{"formula": "intermetallic Ni₂InGa₂", "sg": "P3̄m1, trigonal", "xc": "r2SCAN+rVV10", "volume [Å3/atom]": 14.9}
{"formula": "BiSbOS₂", "sg": "Cmc2₁, orthorhombic", "xc": "GGA-PBEsol", "volume [Å3/atom]": 21.0}
{"formula": "Hf2ZrAlN", "sg": "Cmc21", "xc": "r²SCAN", "volume [Å3/atom]": 16.9}
{"formula": "intermetallic MgSc₃Ir₂", "sg": "P4/mmm, tetragonal", "xc": "GGA-PBEsol", "volume [Å3/atom]": 18.9}
{"formula": "Hf12TeS3", "sg": "P1", "xc": "GGA-PBEsol", "volume [Å3/atom]": 19.1}
{"formula": "intermetallic Y₂IrIn", "sg": "P4/mmm, tetragonal", "xc": "r²SCAN", "volume [Å3/atom]": 23.3}
{"formula": "RbLiCuAs (rubidium lithium copper arsenide)", "sg": "P2₁/m, monoclinic", "xc": "HSE", "volume [Å3/atom]": 25.9}
{"formula": "MgGeP2", "sg": "Fdd2", "xc": "MACE-MPA-0 (machine-learned potential)", "volume [Å3/atom]": 22.3}
{"formula": "TiTaPt2AlCu3", "sg": "Pmm2", "xc": "GGA-PBEsol", "volume [Å3/atom]": 14.1}
{"formula": "HfCrAuSi2", "sg": "I-4m2", "xc": "r²SCAN", "volume [Å3/atom]": 16.1}
{"formula": "GaAlCa₂As₂O₂", "sg": "Cm, monoclinic", "xc": "HSE", "volume [Å3/atom]": 18.8}
{"formula": "intermetallic CeRuSn", "sg": "C2/m, monoclinic", "xc": "SevenNet-l3i5 (machine-learned potential)", "volume [Å3/atom]": 23.0}
{"formula": "Sc₄N₂O₃", "sg": "C2/m, monoclinic", "xc": "r²SCAN", "volume [Å3/atom]": 12.5}
{"formula": "intermetallic Zr₃ZnIn₂", "sg": "P4/mmm, tetragonal", "xc": "GGA-PBEsol", "volume [Å3/atom]": 20.0}
{"formula": "CrMoPt6", "sg": "P-6m2", "xc": "MACE-MPA-0 (machine-learned potential)", "volume [Å3/atom]": 15.1}
{"formula": "Ni₂SmB₂C", "sg": "I4/mmm, tetragonal", "xc": "GGA-PBEsol", "volume [Å3/atom]": 10.8}
{"formula": "intermetallic LaIr₂", "sg": "Fd3̄m, cubic", "measured": "volume = 18.92 Å³/atom (diffraction)", "xc": "r2SCAN+rVV10", "volume [Å3/atom]": 18.8}
{"formula": "PtFeCaSr₃O₈", "sg": "Amm2, orthorhombic", "xc": "CHGNet 0.3.0 (machine-learned potential)", "volume [Å3/atom]": 13.9}
{"formula": "Au2Ag3In2", "sg": "C2/m", "xc": "GGA-PBEsol", "volume [Å3/atom]": 18.2}
{"formula": "intermetallic Ni₃CuSn₃", "sg": "Cm, monoclinic", "xc": "GGA-PBEsol", "volume [Å3/atom]": 16.1}
{"formula": "SrIn₂SnO₆ (strontium indium tin oxide)", "sg": "R3̄, rhombohedral", "xc": "GGA-PBEsol", "volume [Å3/atom]": 15.5}
{"formula": "InLuTeSe", "sg": "Cm, monoclinic", "xc": "HSE", "volume [Å3/atom]": 31.9}
{"formula": "NbTi₂CN₂", "sg": "I4mm, tetragonal", "xc": "r2SCAN+SOC", "volume [Å3/atom]": 10.2}
{"formula": "intermetallic Ca₃Cu₇Zn₂", "sg": "R3̄m, rhombohedral", "xc": "r²SCAN", "volume [Å3/atom]": 16.3}